DFT results

wurtzite ZnO (P63mc), +4.5% shear strain between [1-100] and [11-20] by Tersoff (force field) (remark: without LO-TO splitting) → highest Γ-point phonon frequency 683 cm-1 [experiment: ZnO (P63mc): highest zone-centre phonon = 552 cm⁻¹ (the silent B1 mode, at 10 K, by inelastic neutron scattering, on a single crystal)]
BaRuRhP2 (I-4m2, tetragonal) by r2SCAN meta-GGA → e-ph resistivity at room temperature (I ∥ ab) 20.21 μΩ-cm, 300 K lattice-scattering resistivity along c 73.21 μΩ-cm, total EPC strength λ 0.290, conduction-electron mean free path at room temperature 9.635 nm
Ti2VMo2 (R-3m, rhombohedral) by optB88-vdW → calculated band-gap energy 0.00 eV
YPd3Al2 (P6/mmm, hexagonal) by HSE06 hybrid DFT (remark: without LO-TO splitting) → highest Γ-point phonon frequency 360 cm-1
Rb5KSOTe (P4mm, tetragonal) by GGA-PBEsol → atomic volume 43.7 Å³/atom
V2MoAl (Ama2) by HSE06 hybrid DFT → enthalpy of formation -0.23 eV per atom
Ta3Ni2 (I4/mmm, tetragonal) by r2SCAN meta-GGA → atomic volume 15.1 Å³/atom
ordered In0.2Ga0.8P (R3m, rhombohedral) by r2SCAN meta-GGA → calculated minimum direct band gap 1.526 eV
CoNi2Ga (P4/mmm, tetragonal), ε_[001] = -3%, uniaxial by WC → total magnetic moment per atom 0.48 Bohr magnetons per atom
BaAsO3 (R3m, rhombohedral) by r2SCAN meta-GGA → effective mass of electrons 0.49 m_0
TiMoTe4 (Pmmn, orthorhombic), at the lattice parameters of ZrMoTe4 by rVV10 → electronic DOS in a window of about ±0.4 eV centered on the Fermi energy 0.775 states/eV per atom
PbSi3C3Sn (Pm, monoclinic), (001)-plane biaxial strain: +2% by DFT-LDA → atomic volume 15.3 Å³/atom
MoPd2 (Immm, orthorhombic), at the lattice parameters of TiPd2 by DFT-LDA → electronic DOS in a window of about ±0.2 eV centered on the Fermi energy 0.751 states/eV per atom, avg. Fermi velocity vF 3.412 10⁵ m/s
MoSi3C4 (P3m1, trigonal) by GGA-PBEsol → lowest zone-centre optic mode frequency (negative when imaginary) 113.0 cm-1
PdTeO3 (P21/m, monoclinic) by r2SCAN+rVV10 → atomic volume 15.1 Å³/atom
SrPdPt2O6 (Cmmm, orthorhombic) by SOGGA → bulk modulus B 197 GPa
ordered YGa1.5Al1.5 (Pmmm, orthorhombic) by r2SCAN meta-GGA → atomic volume 19.0 Å³/atom
AuCu2Zn (I-4m2, tetragonal) by MACE-MPA-0 (machine-learned potential) → atomic volume 14.1 Å³/atom
WC-type niobium nitride by optB88-vdW → calculated band-gap energy 0.00 eV [experiment: NbN (Fm-3m): band gap = 0 eV (a metal, no gap)]
AgTlTe (Cmcm, orthorhombic) by HSE06 hybrid DFT → calculated minimum direct band gap 0.983 eV
ZrV5Ga2N2 (Amm2, orthorhombic) by HSE06 hybrid DFT → calculated band-gap energy 0.00 eV
chalcopyrite silver aluminum selenide (I-42d, tetragonal), ε = +2% along [100], all other strain components zero by r2SCAN meta-GGA (remark: without LO-TO splitting) → highest Γ-point phonon frequency 354 cm-1
SnZrI5Cl (P1, triclinic) by CAM-B3LYP → bulk modulus B 5 GPa
HfTiTaN3 (I4mm, tetragonal) by HSE06 hybrid DFT → electronic DOS in a window of about ±0.2 eV centered on the Fermi energy 0.292 states/eV per atom
BaSrMgTeO6 (Cm, monoclinic) by HSE06 hybrid DFT (remark: doubtful) → effective mass of electrons 0.36 m_0
BaZrP2O8 (P-3m1) by r2SCAN meta-GGA → lowest zone-centre optic mode frequency (negative when imaginary) -60.45 cm-1, average high-frequency dielectric constant 2.924, long-wavelength index of refraction (isotropic average) 1.710, signed birefringence (nε − nω) -0.004
NaCdIrH6 (F-43m, cubic), at a pressure of 5 GPa by HLE17 → calculated band-gap energy 4.26 eV
TaAs2 (P6422) by PET-OMat-S (machine-learned potential) → enthalpy of formation -0.12 eV per atom
BaInSnH (P3m1) by SCAN → atomic volume 26.6 Å³/atom
Zr5V (C2/m, monoclinic) by DFT-LDA → calculated band-gap energy 0.00 eV
red lead (Pb3O4) (P21/c, monoclinic), at the lattice parameters of Sn3O4 by HSE06 hybrid DFT → calculated minimum direct band gap 2.932 eV
Ag2HgGeS2TeSe (P1, triclinic), at the lattice parameters of Ag2HgSnS2TeSe by HSE06 hybrid DFT → calculated band-gap energy 0.67 eV